We ran SevenNet-l3i5 (machine-learned potential) on trigonal CdZrCSe [#156] (under uniaxial strain of +2% in the [0001] direction) and found that its frequency of the lowest Γ-point optical mode (negative values denote imaginary frequencies) is 69.81 cm^-1.
When SbFeO2S [Pmm2] is calculated with rev-vdW-DF2, the formation enthalpy is -0.71 eV atom⁻¹.
We ran DFT (PBEsol) on tetragonal ordered Na2S0.5Se0.5 [#123] ((001) in-plane biaxial strain of +1%) and found that its lattice parameter along the a axis is 4.731 angstrom, its unit-cell parameter c is 6.597 angstrom, its crystal density is 2.283 g/cc, its average nearest-neighbor distance is 2.866 angstrom, its min. Na–1NN distance is 2.857 angstrom and its first-shell Na bond distance (max.) is 3.392 angstrom.
We ran DFT-LDA on a two-dimensional structure of Ta2PdS6 (tantalum palladium sulfide) (both in-plane lattice constants changed by +3.2%) and found that its workfunction is 5.81 eV.
We ran rev-vdW-DF2 on trigonal sulfur [#154] ((0001) in-plane biaxial strain of -0.75%) and found that its hole conductivity effective mass (directional harmonic mean) is 1.485 m₀, its strain energy is 0.317 meV atom⁻¹ and its ⟨σ_∥⟩ (tension positive) is -0.204 GPa.
When trigonal GeHfO4 [#164] (P3m1 site ordering, fraction of unlike pairs = 25%) is calculated with r²SCAN+rVV10, the ΔE vs. P-6m2 order is 97.98 meV atom⁻¹.
When tetragonal TaWCo6 intermetallic [#123] ((001) in-plane biaxial strain of +0.8%) is calculated with CHGNet 0.3.0 (machine-learned potential), the strain energy is 0.782 meV atom⁻¹ and the ⟨σ_∥⟩ (tension positive) is 1.201 GPa.
When rhombohedral CuIn2 intermetallic [#160] is calculated with vdW-DF-cx, the DOS within ~0.2 eV of E_F is 0.408 states/eV per atom and the Fermi-surface average of v_F is 10.41 10⁵ m/s.
We ran DFT (PBE) on trigonal CoPdPt intermetallic [#156] and found that its mean atomic volume is 14.2 Å^3/atom.
When rhombohedral Zn3InScO6 (zinc indium scandium oxide) [#160] is calculated with r2SCAN meta-GGA, the average electron effective mass is 0.31 m₀.
We ran SevenNet-l3i5 (machine-learned potential) on W3TeO12 [Pmm2] and found that its mean atomic volume is 14.4 Å^3/atom.
We ran PBE+D3(BJ) on trigonal MgHg2SnO5 (magnesium mercury tin oxide) [#156] and found that its formation enthalpy is -1.00 eV atom⁻¹.
We ran r2SCAN meta-GGA on orthorhombic FePtNi6 intermetallic [#63] ((010) in-plane biaxial strain of +1.5%) and found that its calculated band-gap energy is 0.00 eV.
We ran HSE06@PBE on wurtzite aluminum nitride [#186] and found that its calculated E_g^dir is 5.722 eV. In the lab, it shows a band gap of 6.2 eV (2H, direct).
When trigonal SnGe6C [#156] is calculated with PW91, the DOS within ~0.2 eV of E_F is 0.132 states/eV per atom.
We ran DFT-LDA on BiMnO3 [P4mm] and found that its total magnetic moment per atom is 0.79 μB per atom. In experiments on BiMnO3 (monoclinic distorted perovskite, C2/c), the saturation moment per atom is 0.72 μB (ceramic, 5 K, magnetometry).
We ran HSE06 hybrid DFT on monoclinic Sc4YN5 (scandium yttrium nitride) [#12] and found that its calculated band-gap energy is 0.97 eV.
When monoclinic GdYH2O4 [#6] is calculated with DFT (PBEsol), the formation enthalpy is -2.73 eV atom⁻¹.
When Cs4HfTiCl12 [R-3m] (at 4 GPa) is calculated with HSEsol, the calculated band-gap energy is 3.58 eV.
When monoclinic BiSeS [#12] is calculated with vdW-DF-C09, the formation enthalpy is -0.43 eV atom⁻¹.
We ran DFT (PBEsol) on cubic potassium hexafluoromolybdate(III) [#225] (under 10 GPa) and found that its mean atomic volume is 15.3 Å^3/atom.
We ran DFT (PBE) on rock-salt zirconium carbide and found that its B_0 is 224 GPa. Experimentally, it has a bulk modulus of 214.2 GPa (NaCl type (B1), 298 K, porous sample, density 6.118 g/cm3).
We ran SevenNet-l3i5 (machine-learned potential) on tetragonal EuGaAl3 intermetallic [#119] ((001) in-plane biaxial strain of +2%) and found that its strain energy is 3.496 meV atom⁻¹ and its ⟨σ_∥⟩ (tension positive) is 1.267 GPa.
We ran PET-OMat-S (machine-learned potential) on tetragonal HfWCoSi2 (hafnium tungsten cobalt silicide) [#119] ((001) in-plane biaxial strain of -1.5%) and found that its strain energy is 4.810 meV atom⁻¹ and its ⟨σ_∥⟩ (tension positive) is -3.572 GPa.